DFT results

Formula  Space group  Case  Method  Theoretical direct gap E$_g$,dir [eV]  experiment
MgC$_2$  I4/mmm  -  DFT (PBEsol)  3.297  -
cubic BAs  -  under biaxial strain of +2.25% in the (001) plane  GFN1-xTB (tight binding)  3.030  unstrained BAs (F-43m): smallest direct gap = 4.12 eV (298 K, ellipsometry)
B1 PbSe  -  -  HSE06 hybrid DFT  0.665  smallest direct gap = 0.29 eV (rocksalt, 300 K)
ordered In$_{0.5}$Ga$_{0.5}$N  P3m1  at the lattice parameters of InAlN$_2$  DFT (PBE)  0.374  In0.5Ga0.5N (alloy, wurtzite, P63mc): band gap = 1.75 eV (film, 295 K, optical absorption)
vacancy-ordered double perovskite PtRb$_2$Cl$_6$  Fm$\bar{3}$m  -  WC+SOC  1.634  -
rock salt LiCl  -  -  PBE0  8.666  band gap = 9.4 eV
La$_2$Se$_3$  P$\bar{3}$m1  -  WC  1.685  La2Se3 (I-43d): band gap = 2.3 eV
diamond (C)  -  under biaxial strain of +1.6% in the (001) plane  GW (G0W0@PBE)  6.910  unstrained C (diamond, Fd-3m): smallest direct gap = 7.02 eV (single crystal, 295 K, type IIb, optical)